Calculated properties

Within r²SCAN, GeBi4Te7 (P-3m1, no. 164) is found to have a calculated largest energy gap near the Fermi level of 0.807 eV and a calculated HOMO-LUMO energy gap ΔEHL of 0.807 eV. Measurements on it find a band gap of 0.17 eV (layered, alternating Bi2Te3 quintuple and GeBi2Te4 septuple layers, PbBi4Te7 type, single crystal, 23 K, ARPES). Al substituting for Zn (site 1 of 4) in MgHgZn4Te6 (Cm) (25% Al) was studied in HSE, where its calculated largest energy gap near the Fermi level equals 1.409 eV and its calculated HOMO-LUMO energy gap ΔEHL equals 0.000 eV. Within HSEsol, V substituting for Mg in rock-salt MgSe (Fm-3m) (1 in 16) is found to have a calculated largest energy gap near the Fermi level of 2.320 eV, a calculated HOMO-LUMO energy gap ΔEHL of 2.320 eV, a net spin magnetisation per cell of 3 μ_B and a largest single-site spin moment (m_max) of 2.653 μ_B. In experiments on undoped MgSe (zincblende, F-43m), the band gap is 4.0 eV. Within GGA-PBEsol, beryllium at the zinc position in zinc oxide (ZnO) (substitution level 1/18) is found to have a calculated largest energy gap near the Fermi level of 0.848 eV and a calculated HOMO-LUMO energy gap ΔEHL of 0.848 eV. In experiments on undoped ZnO (hexagonal, P63mc), the band gap is 3.3 eV. A neutral native yttrium interstitial in barium yttrium oxide (BaY2O4) (Fd-3m, no. 227) (simulation box of 28 atoms) was studied in WC (remark: doubtful: the cell, or its vacuum, may be too small for this result), where its calculated largest energy gap near the Fermi level equals 2.302 eV. Lead at the aluminum position in In2AlPSb2 (I-4m2, no. 119) (substitution level 1/5) was studied in HSE (remark: doubtful), where its calculated largest energy gap near the Fermi level equals 0.381 eV. A neutral Al vacancy (site 1 of 3) in InAl3P2As2 (P1) (32-atom cell) was studied in HSE, where its calculated largest energy gap near the Fermi level equals 1.025 eV and its calculated HOMO-LUMO energy gap ΔEHL equals 0.000 eV. A neutral arsenic monovacancy (site 4 of 5) in InGa6P2As5 (Cm, no. 8) (simulation box of 42 atoms) was studied in r2SCAN+D3(BJ), where its calculated largest energy gap near the Fermi level equals 0.472 eV and its calculated HOMO-LUMO energy gap ΔEHL equals 0.000 eV. Tungsten at the molybdenum position (site 1 of 2) in α-nickel molybdate (C2/m, no. 12) (25% W doping) was studied in r2SCANh, where its calculated largest energy gap near the Fermi level equals 3.827 eV, its calculated HOMO-LUMO energy gap ΔEHL equals 3.827 eV, its net spin magnetisation per cell equals 8 μ_B and its largest single-site spin moment (m_max) equals 1.720 μ_B. Measurements on undoped NiMoO4 (C2/m) find a band gap of 2.0 eV. Within GW (G₀W₀@r2SCAN), In2Al5P4As3 (R3m, no. 160) is found to have a calculated largest energy gap near the Fermi level of 1.347 eV and a calculated HOMO-LUMO energy gap ΔEHL of 1.347 eV. Within HSE, W substituting for Zn in chalcopyrite ZnSnAs2 (I-42d) (25% W) is found to have a calculated largest energy gap near the Fermi level of 0.224 eV and a calculated HOMO-LUMO energy gap ΔEHL of 0.224 eV. As measured, undoped ZnSnAs2 (I-42d) has a band gap of 0.7 eV. Sr3CoPtO6 (R-3c, no. 167) was studied in HSE (remark: doubtful), where its calculated largest energy gap near the Fermi level equals 3.740 eV. A neutral O interstitial in In7GaP4As4 (Pmm2) (32-atom cell) was studied in HSE, where its calculated largest energy gap near the Fermi level equals 0.976 eV and its calculated HOMO-LUMO energy gap ΔEHL equals 0.976 eV. Within HSE, a neutral native oxygen interstitial in La2CdZnAs2O2 (P-4m2, no. 115) (simulation box of 32 atoms) is found to have a calculated largest energy gap near the Fermi level of 1.831 eV and a calculated HOMO-LUMO energy gap ΔEHL of 1.831 eV. Within DD-RSH-CAM, B2PSb (R3m, no. 160) is found to have a calculated largest energy gap near the Fermi level of 0.980 eV and a calculated HOMO-LUMO energy gap ΔEHL of 0.980 eV. Within mTASK, Ga substituting for Ge in GeSi4C4Sn (I-4) (1 in 4) is found to have a calculated largest energy gap near the Fermi level of 1.108 eV and a calculated HOMO-LUMO energy gap ΔEHL of 0.000 eV. Silver at the copper position in FrCu3S2 (P-3m1, no. 164) (substitution level 1/18) was studied in HSE, where its calculated largest energy gap near the Fermi level equals 2.904 eV and its calculated HOMO-LUMO energy gap ΔEHL equals 2.904 eV. La3NTe3 (C2/m, no. 12) was studied in HISS, where its calculated largest energy gap near the Fermi level equals 2.069 eV and its calculated HOMO-LUMO energy gap ΔEHL equals 2.069 eV. YVO3 (Pnma, no. 62) was studied in r2SCANh, where its calculated largest energy gap near the Fermi level equals 1.670 eV, its calculated HOMO-LUMO energy gap ΔEHL equals 1.670 eV and its largest single-site spin moment (m_max) equals 1.634 μ_B. As measured, it has a band gap of 1.5 eV (orthorhombic perovskite, G-type spin and C-type orbital order, single crystal, 10 K, reflectivity with Kramers-Kronig analysis) and an ordered moment of 1.72 μB (low-temperature perovskite phase (below 75 K), single crystal, for V, neutron diffraction magnetic refinement). Cu2ZnGeS3Te (Cm, no. 8) was studied in HSE, where its calculated largest energy gap near the Fermi level equals 1.136 eV and its calculated HOMO-LUMO energy gap ΔEHL equals 1.136 eV. N5S5Cl (C2/c, no. 15) was studied in DD-r2SCANH, where its calculated largest energy gap near the Fermi level equals 2.685 eV and its calculated HOMO-LUMO energy gap ΔEHL equals 2.685 eV. BaGa4O7 (Pmn21) was studied in r2SCANh, where its calculated largest energy gap near the Fermi level equals 4.422 eV and its calculated HOMO-LUMO energy gap ΔEHL equals 4.422 eV. Within HSE, a neutral vanadium monovacancy in Au3VSe4 (P-43m, no. 215) (simulation box of 32 atoms) (remark: doubtful: the run may have ended in a false, metastable or unconverged electronic or spin state) is found to have a calculated largest energy gap near the Fermi level of 0.956 eV and a calculated HOMO-LUMO energy gap ΔEHL of 0.000 eV. Within HSE, strontium at the cesium position in Cs2Li2HfSe4 (C222, no. 21) (substitution level 1/8) is found to have a calculated largest energy gap near the Fermi level of 2.920 eV, a calculated HOMO-LUMO energy gap ΔEHL of 0.270 eV, a net spin magnetisation per cell of 1 μ_B and a largest single-site spin moment (m_max) of 0.143 μ_B.